Simulation summary

When CuAu-ordered copper aluminum diselenide in P-4m2 is calculated with rVV10, the volume is 21.9 A^3/atom. As measured, CuAlSe2 (I-42d) has a volume of 21.54 Å³/atom (diffraction).
We ran GGA-PBEsol on Au2Cu2SnSb in I4mm (-1% biaxial strain in the (001) plane) (remark: without LO-TO splitting) and found that its top zone-centre optical mode is 181 1/cm.
We ran WC on KRhSSe in R3m and found that its formation enthalpy is -0.76 eV atom⁻¹.
When Cu<sub>2</sub>TlAlS<sub>3</sub>Se in P1 is calculated with GGA-PBEsol, the wavenumber of the lowest-lying optical phonon at the Brillouin zone centre (negative if imaginary) is 60.85 1/cm.
When LiCuGa<sub>2</sub>O<sub>4</sub> in P-6m2 is calculated with HSE06 hybrid DFT, the computed direct band gap is 3.554 eV and the reciprocal of the direction-averaged inverse hole effective mass is 3.302 m_e.
When LiMgTlO<sub>3</sub> in Imm2 is calculated with GGA-PBEsol, the bulk modulus K is 105 GPa.
When Sr<sub>4</sub>ZnCdBi<sub>4</sub> in Cm is calculated with r2SCAN meta-GGA, the volume is 34.9 A^3/atom.
When Ag<sub>2</sub>ZnSnSe<sub>3</sub>S in Cm is calculated with PET-MAD-S 1.6 (machine-learned potential) (remark: without LO-TO splitting), the top zone-centre optical mode is 295 1/cm.
We ran HISS on VCl2 in C2/m (+3% shear strain between [010] and [001]) and found that its magnetic moment per atom is 0.00 Bohr magnetons per atom.
We ran SG4 on ordered Rb$_{0.5}$Li$_{2.5}$Bi in P3m1 and found that its computed electronic band gap is 0.00 eV.
When SrAs<sub>2</sub>Se<sub>2</sub>S<sub>2</sub> in P1 is calculated with MS-PBEl, the formation enthalpy is -0.67 eV atom⁻¹.
When FeIr<sub>7</sub> in Fm-3m (pressurized to 20 GPa) is calculated with DFT-LDA (remark: not the ground state), the maximum spin magnetic moment on a single atom is 0.000 μB and the degree of spin polarisation around E<sub>F</sub> is 10.62 %.
We ran GGA-PBEsol on ZnSc<sub>2</sub>GeN<sub>4</sub> in I-4 (remark: doubtful) and found that its reciprocal of the direction-averaged inverse hole effective mass is 3.198 m_e.
When FeCo4Pd in P3m1 is calculated with r2SCAN meta-GGA, the formation enthalpy is 0.07 eV atom⁻¹.
When TiF<sub>2</sub>Cl<sub>2</sub> in P2/c (pressurized to 4.5 GPa) is calculated with optB86b-vdW, the computed direct band gap is 2.601 eV.
When MgAgI3 in R-3 is calculated with PBEsol+D3(BJ) (remark: doubtful: it includes the strain energy of another functional's geometry), the formation enthalpy is -0.98 eV atom⁻¹.
When Y<sub>4</sub>AsP<sub>2</sub>Se in P2/m (-1.5% (001) biaxial strain) is calculated with GGA-PBEsol, the density of electronic states g(E) within roughly 0.2 eV on either side of the Fermi level is 0.207 states/eV per atom, the energy relative to the unstrained structure is 5.197 meV atom⁻¹ and the direction-averaged in-plane stress σ<sub>ip</sub> (positive for tension) is -2.485 GPa.
When NbPd<sub>2</sub> in Immm is calculated with r²SCAN+rVV10, the volume is 15.6 A^3/atom.
We ran optB86b-vdW on LaTiNi<sub>2</sub> in Amm2 (constrained to the LaScNi<sub>2</sub> lattice) and found that its computed electronic band gap is 0.00 eV.
We ran vdW-DF3-opt2 on InGaAl2Sb4 in P-4m2, no. 115 and found that its formation enthalpy is -0.13 eV atom⁻¹.
When In<sub>6</sub>N<sub>2</sub>P<sub>3</sub>As in P3m1 is calculated with r2SCAN meta-GGA, the wavenumber of the lowest-lying optical phonon at the Brillouin zone centre (negative if imaginary) is 29.75 1/cm.
When TaAsSe in Pbcm is calculated with r2SCAN meta-GGA, the computed electronic band gap is 0.00 eV.
When AlZrZnSn in Pmmm is calculated with HSE06 hybrid DFT (remark: doubtful: it includes the strain energy of another functional's geometry), the formation enthalpy is -0.34 eV atom⁻¹.
We ran HSE06 hybrid DFT on Zr2TiS2Se4 in P3m1 and found that its computed electronic band gap is 0.64 eV.